First-principles data

| Formula | Symmetry | Case | Method | Result | experiment |
|---|---|---|---|---|---|
| CaCu5-type LaCo5 | P6/mmm | at 3 GPa | GGA-PBEsol | lattice parameter along the a axis 4.887 Å; lattice parameter c 3.913 Å; density 8.898 g/cc; average nearest-neighbor distance 2.480 Å; distance from cobalt to the closest atom in its first coordination shell 2.412 Å; longest Co bond length in the first coordination shell 2.443 Å | LaCo5 (CaCu5 type, P6/mmm) at ambient pressure: density 7.983 g/cm³ (X-ray density); LaCo5 (P6/mmm) at ambient pressure: a = 5.109, c = 3.967 Å (293 K, time-of-flight neutron powder diffraction) |
| low cristobalite (O₂Si) | - | at p = 8 GPa | GGA-PBEsol | lattice parameter along the a axis 4.627 Å; lattice parameter c 6.191 Å; density 3.011 g/cc; average nearest-neighbor distance 1.617 Å; distance from oxygen to the closest atom in its first coordination shell 1.617 Å; longest O bond length in the first coordination shell 1.622 Å | O2Si (cristobalite, P41212) at ambient pressure: density 2.26 g/cm³ (X-ray density, phase in fly ash sintered at 1200 C, X-ray diffraction); O2Si (low cristobalite, P43212) at ambient pressure: a = 4.97, c = 6.93 Å |
| tetragonal Ba₄HfO₁₂Ti₂Zr | I4/mmm, #139 | (001) in-plane biaxial strain of +0.5% | GGA-PBEsol | lattice parameter along the a axis 8.176 Å; lattice parameter c 8.178 Å; density 6.723 g/cc; average nearest-neighbor distance 2.183 Å; distance from zirconium to the closest atom in its first coordination shell 2.053 Å; longest Zr bond length in the first coordination shell 2.109 Å | - |
| monoclinic CoNiPt₂Si₄ | Pm, #6 | - | GGA-PBEsol | lattice parameter along the a axis 5.327 Å; b lattice parameter 3.389 Å; lattice parameter c 5.840 Å; density 9.766 g/cc; average nearest-neighbor distance 2.306 Å; lattice parameter β (conventional cell) 90.13 deg | - |
| CsO | Immm | +1% biaxial strain in the (100) plane | GGA-PBEsol | lattice parameter along the a axis 4.254 Å; b lattice parameter 6.421 Å; lattice parameter c 7.520 Å; density 4.816 g/cc; average nearest-neighbor distance 2.204 Å; distance from cesium to the closest atom in its first coordination shell 2.913 Å | CsO (Immm): a = 4.322, b = 6.43, c = 7.517 Å (diffraction, on the paper's own axes); unstrained CsO (orthorhombic, Immm): density 4.7 g/cm³ |
| monoclinic Cd₂Mg₂SeTe₃ | C2, #5 | (001) in-plane biaxial strain of -0.5% | GGA-PBEsol | lattice parameter along the a axis 14.13 Å; b lattice parameter 6.313 Å; lattice parameter c 6.383 Å; density 4.789 g/cc; average nearest-neighbor distance 2.674 Å; distance from selenium to the closest atom in its first coordination shell 2.575 Å | - |
| CuPt-ordered GaInP₂ | R3m, #160 | - | GGA-PBE | lattice parameter along the a axis 4.053 Å; lattice parameter c 19.93 Å; density 4.331 g/cc; average nearest-neighbor distance 2.434 Å; distance from gallium to the closest atom in its first coordination shell 2.377 Å; longest Ga bond length in the first coordination shell 2.454 Å | - |
| orthorhombic F₂Ge | Pnma, #62 | +3% uniaxial strain parallel to [010] | rev-vdW-DF2 | lattice parameter along the a axis 8.285 Å; b lattice parameter 5.469 Å; lattice parameter c 4.289 Å; density 3.781 g/cc; average nearest-neighbor distance 1.903 Å; distance from fluorine to the closest atom in its first coordination shell 1.853 Å | unstrained F2Ge (orthorhombic, P212121): density 3.64 g/cm³ (298 K) |
| FeB-type TiSi | Pnma | at 10 GPa | GGA-PBE | lattice parameter along the a axis 6.375 Å; b lattice parameter 3.582 Å; lattice parameter c 4.916 Å; density 4.494 g/cc; average nearest-neighbor distance 2.440 Å; distance from silicon to the closest atom in its first coordination shell 2.364 Å | TiSi (Pnma): a = 6.55, b = 3.64, c = 4.99 Å (published cell of synthetic TiSi, on the paper's own axes); TiSi (yeite, FeB type, Pnma) at ambient pressure: density 4.24 g/cm³ (single crystal, calculated from EBSD cell and empirical formula) |
| monoclinic Ag₃Cu₃Sn₂ | Pm, #6 | - | GGA-PBEsol | lattice parameter along the a axis 4.840 Å; b lattice parameter 4.439 Å; lattice parameter c 6.000 Å; density 9.685 g/cc; average nearest-neighbor distance 2.683 Å; lattice parameter β (conventional cell) 91.23 deg | - |
| monoclinic GaGeSb₃SnTe₈ | Pm, #6 | -1.2% uniaxial strain parallel to [010] | PBE+D3(BJ) | lattice parameter along the a axis 7.277 Å; b lattice parameter 4.111 Å; lattice parameter c 13.68 Å; density 6.780 g/cc; average nearest-neighbor distance 2.916 Å; distance from tin to the closest atom in its first coordination shell 3.007 Å | - |
| cubic Laves phase Al₂Ca | - | at p = 1.5 GPa | GGA-PBEsol | lattice parameter along the a axis 7.880 Å; density 2.553 g/cc; average nearest-neighbor distance 2.946 Å; distance from calcium to the closest atom in its first coordination shell 3.267 Å; longest Ca bond length in the first coordination shell 3.412 Å; (V − V0)/V0 -2.361 % | Al2Ca (C15 Laves, Fd-3m) at ambient pressure: a = 8.02 Å; Al2Ca (Fd-3m) at ambient pressure: density 2.405 g/cm³ (X-ray density) |
| orthorhombic GeSi₁₅ | Amm2, #38 | (010) in-plane biaxial strain of -2.4% | GGA-PBEsol | lattice parameter along the a axis 3.769 Å; b lattice parameter 7.840 Å; lattice parameter c 21.25 Å; density 2.612 g/cc; average nearest-neighbor distance 2.325 Å; distance from silicon to the closest atom in its first coordination shell 2.320 Å | - |
| orthorhombic HfNiSi | Pnma, #62 | - | GGA-PBE | lattice parameter along the a axis 6.420 Å; b lattice parameter 3.788 Å; lattice parameter c 7.227 Å | - |
| orthorhombic CdSe₄Zn₃ | Pmm2, #25 | - | GGA-PBE | lattice parameter along the a axis 4.124 Å; b lattice parameter 8.286 Å; lattice parameter c 5.861 Å; density 5.177 g/cc; average nearest-neighbor distance 2.509 Å; distance from zinc to the closest atom in its first coordination shell 2.480 Å | - |
| trigonal AlGa₂Sb₃ | P3m1, #156 | - | GGA-PBE | lattice parameter along the a axis 4.400 Å; lattice parameter c 10.77 Å; density 4.891 g/cc; average nearest-neighbor distance 2.692 Å | - |